{"formula": "rhombohedral yttrium nitride (Y₅N)", "sg": "R3̄m, #166", "xc": "DFT-HSE06", "volume [Å^3/atom]": 26.9}
{"formula": "tetragonal Au-Pd compound Au₅Pd", "sg": "P4/mmm, #123", "xc": "HISS", "volume [Å^3/atom]": 17.1}
{"formula": "cubic La-Cu-Bi compound La₃Cu₃Bi₄", "sg": "I4̄3d, #220", "xc": "PET-OMAD-S (machine-learned potential)", "volume [Å^3/atom]": 24.8}
{"formula": "La5AuS8", "sg": "I-4", "xc": "optB88-vdW", "volume [Å^3/atom]": 24.0}
{"formula": "zinc-blende HgTe", "case": "(110) in-plane biaxial strain of -3%", "xc": "DFT (LDA)", "volume [Å^3/atom]": 32.6, "experiment": "unstrained HgTe (F-43m): volume 34.01 Å³/atom (diffraction)"}
{"formula": "triclinic WSn₂S₄Se₂", "sg": "P1, #1", "case": "ordered variant in P1", "xc": "rVV10", "volume [Å^3/atom]": 23.7}
{"formula": "triclinic SrAg₂SnS₃Se", "sg": "P1, #1", "case": "[010] axis strained uniaxially by +1.5%", "xc": "DFT-HSE06", "volume [Å^3/atom]": 25.3}
{"formula": "ZnCdHg4Se2Te4", "sg": "C2", "xc": "r²SCAN+rVV10", "volume [Å^3/atom]": 28.9}
{"formula": "orthorhombic Ta₂W₃C₂N₃", "sg": "Amm2, #38", "case": "(010) in-plane biaxial strain of -3%", "xc": "DFT-PBEsol", "volume [Å^3/atom]": 10.0}
{"formula": "tetragonal Ti-Co-Cu compound TiCoCu", "sg": "I4mm, #107", "case": "P = 7.5 GPa", "xc": "EAM (force field)", "remark": "doubtful: it relaxed to a cell whose proportions differ from the given one's by over 8%", "volume [Å^3/atom]": 12.7}
{"formula": "hexagonal InNbCN", "sg": "P6̄m2, #187", "xc": "DFT-PBEsol", "volume [Å^3/atom]": 11.9}
{"formula": "hexagonal Zr₃NiLiCuAl₃", "sg": "P6̄2c, #190", "case": "P = 6 GPa", "xc": "MACE-MPA-0 (machine-learned potential)", "volume [Å^3/atom]": 15.7}
{"formula": "tetragonal Ta-Ir-Bi compound Ta₄Ir₅Bi₅", "sg": "I4̄, #82", "xc": "DFT-HSE06", "volume [Å^3/atom]": 22.0}
{"formula": "tetragonal ordered W₀.₆₂₅Mo₀.₃₇₅", "sg": "P4/mmm, #123", "xc": "EAM (force field)", "volume [Å^3/atom]": 15.9}
{"formula": "tetragonal magnesium mercury lead phosphide (MgHgPb₂P₄)", "sg": "I4̄, #82", "xc": "PBEsol+D3", "volume [Å^3/atom]": 25.8}
{"formula": "Ru2Co3Ni", "sg": "Pm", "case": "at 1.5 GPa", "xc": "DFT-PBEsol", "volume [Å^3/atom]": 11.3}